Calculated properties

Pt₄Rh₂Ta (C2/m, no. 12) was studied in r2SCAN, where its EFG Vzz (Ta) equals 2.15 ×10²¹ V/m², its tantalum electric field gradient (EFG) asymmetry parameter equals 0.60, its Ta quadrupolar coupling magnitude equals 165 MHz and its max. NQR freq. (Ta) equals 34.1 MHz.
SnSr₄P (P4/mmm, no. 123) was studied in r2SCAN, where its shortest Sr–P bond length equals 3.24 Å and its shortest Sr–Sn bond length equals 3.38 Å.
Within r2SCAN, NiPt₂Ge (I4/mcm, no. 140) is found to have an EFG Vzz (Pt) of -19.8 ×10²¹ V/m² and a platinum electric field gradient (EFG) asymmetry parameter of 0.24.
Hg2AsBr (Pmma) was studied in r2SCAN+rVV10 shifted to the HSE06 gap, where its absorption coefficient at 589 nm from direct transitions equals 12 per μm.
Al₂GaFeLa (P4/mmm, no. 123) was studied in r2SCAN, where its Weiss constant θ equals -76 K.
Within r2SCAN + SOC, Ti2TaCo3 (Imma) is found to have a magnetocrystalline anisotropy coefficient of 0.34 MJ/m³ and a MCA energy of 0.059 meV per magnetic atom.
orthorhombic BFO was studied in r2SCAN + SOC, where its orbital magnetic moment of iron with spins along c equals 0.018 μ_B and its m_orb(Fe) for M ∥ b equals 0.018 μ_B.
V_O in Ti₃Bi₆TeO₁₈ (P1, no. 1) (site 1a: 0.39 0.04 0.91) was studied in DD-RSH-CAM (remark: further charges may be stable), where its (2+/0) CTL above the VBM equals 3.58 eV and its (2+/0) CTL below the CBM equals 0.82 eV.
The 197Au Mössbauer spectrum of GaAuS₂ (R-3m, no. 166) was studied in r2SCAN, where its Au quadrupole splitting equals -5.11 mm/s, its EFG Vzz (Au) equals -48.2 ×10²¹ V/m² and its gold electric field gradient (EFG) asymmetry parameter equals 0.00.
Within r2SCAN+rVV10, Nb₃SeI₃Br₃Cl (P3m1, no. 156) is found to have a distance to the convex hull of 35 meV/atom.
Within r2SCAN, Ge₃N₄ (germanium(IV) nitride) (I-43d, no. 220) (calculated at 600 K) is found to have a phonon frequency at which cumulative κ_lat reaches 50% of the total of 108 cm^-1 and a phonon frequency at which cumulative κ_lat reaches 90% of the total of 265 cm^-1.
Neutral V_Pt in Pt₇Pd₂Ca₂Sr (R-3m, no. 166) (Wyckoff position 18h (0.17, 0.83, 0.25), in the Pt-rich limit) was studied in r2SCAN, where its defect formation energy (no ionic relaxation) equals 2.36 eV.
Within r2SCAN, the 193Ir Mössbauer spectrum of IrV₂Ti (P4₂/mmc, no. 131) is found to have an Ir quadrupole splitting of -1.15 mm/s, an EFG Vzz (Ir) of -7.47 ×10²¹ V/m² and an iridium electric field gradient (EFG) asymmetry parameter of 0.03.
Within r2SCAN + SOC, CrSn2 (Fddd) is found to have a mL(Cr) with the spin axis along [0 1 −0.95] of -0.012 μ_B and a Cr orbital magnetic moment (spin quantization axis along a) of -0.013 μ_B.
Positive charge carriers (holes) in CsC₂N₅ (C2/c, no. 15) was studied in HSE06 + SOC (remark: The holes are so heavy that they may hop rather than move in bands, which the calculation assumes), where its thermoelectric power (TEP) at room temperature with doping of 1e+18 per cubic centimetre equals 743 μV K⁻¹, its thermoelectric power (TEP) at room temperature with doping of 1e+19 per cubic centimetre equals 544 μV K⁻¹, its thermoelectric power (TEP) at room temperature with doping of 1e+20 per cubic centimetre equals 346 μV K⁻¹ and its thermoelectric power (TEP) at room temperature with doping of 1e+21 per cubic centimetre equals 147 μV K⁻¹.
Ni6AlSn (P4/mmm) was studied in r2SCAN + SOC, where its magnetocrystalline anisotropy coefficient equals -0.12 MJ/m³ and its MCA energy equals -0.014 meV per magnetic atom.
Within r2SCAN+U, Fe(SO4)F (C2/c) is found to have a Fe a-axis RMS displacement at 298 K of 0.072 Å, an RMS atomic displacement (Fe, b axis, 298 K) of 0.089 Å, an rms displacement of Fe along c at 298 K of 0.072 Å, a S a-axis RMS displacement at 298 K of 0.070 Å, an RMS atomic displacement (S, b axis, 298 K) of 0.075 Å and an rms displacement of S along c at 298 K of 0.071 Å.
Within MS2, chalcopyrite zinc tin diarsenide is found to have a computed minimum vertical gap between the valence and conduction bands of 0.27 eV. In experiments on it, the band gap is 0.7 eV (polycrystal, thermal gap from Arrhenius slope of high-temperature conductivity).
Within r2SCAN with HSE06 band edges, La_Ba in BaZrO₃ (BZO) (R-3c, no. 167) (in the growth regime where the defect forms most readily) (remark: further charges may be stable) is found to have a formation energy at the VBM for charge state +1 of -3.77 eV.
Ga₄Ir₂Ru (I4/mmm, no. 139) was studied in r2SCAN, where its EFG Vzz (Ru) equals -3.27 ×10²¹ V/m², its Ru quadrupolar coupling magnitude equals 36.4 MHz, its max. NQR freq. (Ru) equals 10.9 MHz, its EFG Vzz (Ir) equals -6.82 ×10²¹ V/m² and its iridium electric field gradient (EFG) asymmetry parameter equals 0.33.
Mn₂CrV₃ (P4/mmm, no. 123) was studied in r2SCAN + SOC, where its orbital magnetic moment of chromium with spins along c equals -0.005 μ_B, its orbital magnetic moment of manganese with spins along c equals 0.011 μ_B, its Cr orbital magnetic moment (spin quantization axis along a) equals -0.006 μ_B and its Mn orbital magnetic moment (spin quantization axis along a) equals 0.011 μ_B.
Within r2SCAN, IrCsPoO₆ (Imma, no. 74) is found to have an Ir quadrupolar coupling magnitude of 136 MHz, a max. NQR freq. (Ir) of 73.7 MHz and a polonium electric field gradient (EFG) asymmetry parameter of 0.30.
The 189Os Mössbauer spectrum of C15 Os₂Pr was studied in r2SCAN, where its Os Mössbauer quadrupole coupling constant e²qQ equals -16.60 mm/s, its EFG Vzz (Os) equals -23.3 ×10²¹ V/m² and its osmium electric field gradient (EFG) asymmetry parameter equals 0.00.
IrHf₆Sb₂ (P-62m, no. 189) was studied in r2SCAN, where its EFG Vzz (Ir) equals 41.6 ×10²¹ V/m², its iridium electric field gradient (EFG) asymmetry parameter equals 0.00, its Ir quadrupolar coupling magnitude equals 822 MHz and its max. NQR freq. (Ir) equals 411 MHz.
Within r2SCAN, Ba5Os2O9Br2 (P63/mmc) is found to have a Br quadrupolar coupling magnitude of 0.198 MHz and a max. NQR freq. (Br) of 0.101 MHz.
Positive charge carriers (holes) in AlGaBaS₄ (P4/nbm, no. 125) was studied in HSE06 + SOC, where its thermoelectric power (TEP) at 900 K with doping of 1e+18 per cubic centimetre equals 737 μV K⁻¹, its thermoelectric power (TEP) at 900 K with doping of 1e+19 per cubic centimetre equals 539 μV K⁻¹, its thermoelectric power (TEP) at 900 K with doping of 1e+20 per cubic centimetre equals 342 μV K⁻¹ and its thermoelectric power (TEP) at 900 K with doping of 1e+21 per cubic centimetre equals 154 μV K⁻¹.
Within r2SCAN+rVV10 with HSE06 band edges, Bi₂In₄S₉(101) grown on Ta₃N₅(001) (remark: this method missed its lab check) is found to have an electron barrier from Ta₃N₅ into Bi₂In₄S₉ of -0.56 eV.
Within r2SCAN, the 197Au Mössbauer spectrum of Zn₉Au₂Y₃ (Immm, no. 71) is found to have an Au quadrupole splitting of 1.84 mm/s, an EFG Vzz (Au) of 15.1 ×10²¹ V/m² and a gold electric field gradient (EFG) asymmetry parameter of 0.97.
Within r2SCAN, PtLiTeO₆ (P-31c, no. 163) is found to have a spin-wave stiffness constant D of 317 meV Å² and an exchange stiffness of 1.2 pJ/m.
Within r2SCAN+rVV10, K2NpSnBr8 (P2/m) is found to have a volume of 37.0 Å3/atom.
Within r2SCAN with HSE06 band edges, V_O in NiCa₄O₆ (R-3c, no. 167) is found to have a (+/0) CTL above the VBM of 1.80 eV and a (+/0) CTL below the CBM of 1.24 eV.
Within r2SCAN + SOC, PtPd₂V (P2₁/m, no. 11) is found to have a m_orb(V) for M ∥ b of 0.038 μ_B, a m_orb(Pt) for M ∥ b of -0.004 μ_B, a mL(V) with the spin axis along [0.55 0 1] of 0.034 μ_B and a mL(Pt) with the spin axis along [0.55 0 1] of 0.038 μ_B.